Within HSE06 hybrid DFT, the (11-20) surface of Ba2AuCuAs2 (P-6m2) (6.6 Å film) is found to have a calculated bandgap of 0.54 eV.
Within DFT (PBEsol), the (100) surface of BaH2TeO2F4 (Pmn21) (12.3 Å film) is found to have a calculated bandgap of 4.70 eV. Experiment gives bulk BaH2TeO2F4 (Pmn21) an optical gap of 5.9 eV.
Within MS1, Hf3ZrSe12 (Cm) is found to have a calculated bandgap of 0.67 eV.
Within vdW-DF3-opt1, Ca2CuAu (Cmmm) is found to have a calculated bandgap of 0.00 eV.
ordered SrMg0.5Cd1.5SbBi (#8) was studied in DFT (PBEsol), where its calculated bandgap equals 0.00 eV.
the Ca-Mg-Ag-Au compound CaMgAgAu4 (#119) was studied in DFT (PBEsol), where its calculated bandgap equals 0.00 eV.
Within HSE06 hybrid DFT, the (110) surface plane of V-Mo-Rh compound V5Mo4Rh (#123) (t_film = 8.6 Å) is found to have a calculated bandgap of 0.00 eV.
Within MS0, La2Pt2GaGe5 (lanthanum platinum gallium germanide) (#38) is found to have a calculated bandgap of 0.00 eV.